Simulation summary

## A15 Mo3Ga (Pm-3n, No. 223)
DFT-PBEsol results
cell volume per atom: 15 Å^3/atom
experimental value: volume = 15.06 Å³/atom (40 K, diffraction)

## cubic CeB6 (Pm-3m, No. 221)
revTPSS results
cell volume per atom: 10 Å^3/atom
experimental value: volume = 10.11 Å³/atom (100 K, diffraction)

## full-Heusler Ni2TiIn
r²SCAN+rVV10 results
cell volume per atom: 14 Å^3/atom

## Ba4B11O20F (Cmc21)
optB86b-vdW results
cell volume per atom: 12 Å^3/atom
experimental value: volume = 12.04 Å³/atom (296 K, diffraction)

## orthorhombic KNb3O8 (Cmcm, No. 63)
SCAN results
cell volume per atom: 15 Å^3/atom
experimental value: volume = 14.91 Å³/atom (diffraction)

## C15 CaAl2 (Fd-3m, No. 227)
DFT-PBEsol results
cell volume per atom: 21 Å^3/atom
experimental value: volume = 21.49 Å³/atom (diffraction)

## monoclinic Na2In2GeSe6 (Cc, No. 9)
optB88-vdW results
cell volume per atom: 29 Å^3/atom
experimental value: volume = 28.33 Å³/atom (293 K, diffraction)

## matlockite-type PbBrF
PBE+D3 results
cell volume per atom: 22 Å^3/atom
experimental value: volume = 22.10 Å³/atom (diffraction)

## wolframite-type MnWO4
DFT-PBE results
cell volume per atom: 12 Å^3/atom
experimental value: volume = 11.53 Å³/atom (diffraction)

## gahnite (ZnAl2O4)
r²SCAN+D4 results
cell volume per atom: 9 Å^3/atom
experimental value: volume = 9.44 Å³/atom (diffraction)

## orthorhombic SrB4O7 (Pmn21, No. 31)
SCAN results
cell volume per atom: 8 Å^3/atom
experimental value: volume = 8.37 Å³/atom (diffraction)

## Ba3Ho2P4S16 (Pbcn)
BEEF-vdW results
cell volume per atom: 26 Å^3/atom
experimental value: volume = 24.58 Å³/atom (293 K, diffraction)

## monoclinic SnGeS3 (P21/c, No. 14)
OFR2 results
cell volume per atom: 25 Å^3/atom
experimental value: volume = 24.47 Å³/atom (diffraction)

## NaSmP2S6 (P21/c)
LAK results
cell volume per atom: 23 Å^3/atom
experimental value: volume = 21.80 Å³/atom (diffraction)

## orthorhombic Cs3Cu2I5 (Pnma, No. 62)
HSE06+D3 results
cell volume per atom: 40 Å^3/atom
experimental value: volume = 42.61 Å³/atom (diffraction)

## C15 LaRu2 (Fd-3m, No. 227)
HSE06+D3 results
cell volume per atom: 18 Å^3/atom
experimental value: volume = 19.49 Å³/atom (diffraction)

## stephanite (Ag5SbS4)
LAK results
cell volume per atom: 24 Å^3/atom
experimental value: volume = 21.06 Å³/atom (diffraction)

## C14 ScFe2 (P63/mmc)
optB88-vdW results
cell volume per atom: 14 Å^3/atom
experimental value: ScFe2 (Fd-3m): volume = 14.53 Å³/atom (diffraction)

## YSAG (Y3Sc2Al3O12)
vdW-DF-cx results
cell volume per atom: 12 Å^3/atom
experimental value: volume = 11.55 Å³/atom (diffraction)

## Cu2ZnSiS4 (Pmn21)
DFT-r2SCAN results
cell volume per atom: 18 Å^3/atom
experimental value: volume = 18.26 Å³/atom (296 K, diffraction)

## C15 ErPt2
PET-OMat (a learned potential that was trained on PBE), at its own relaxed structure and not DFT's results
cell volume per atom: 19 Å^3/atom
experimental value: volume = 18.11 Å³/atom (diffraction)

## KH (Fm-3m)
DFT-r2SCAN results
cell volume per atom: 23 Å^3/atom
experimental value: volume = 23.15 Å³/atom (diffraction)

## orthorhombic Rb2CuVS4 (Fddd, No. 70)
r²SCANh results
cell volume per atom: 27 Å^3/atom
experimental value: volume = 26.55 Å³/atom (293 K, diffraction)

## tetragonal TlInTe2 (I4/mcm)
DFT (LDA) results
cell volume per atom: 30 Å^3/atom
experimental value: volume = 32.28 Å³/atom (diffraction)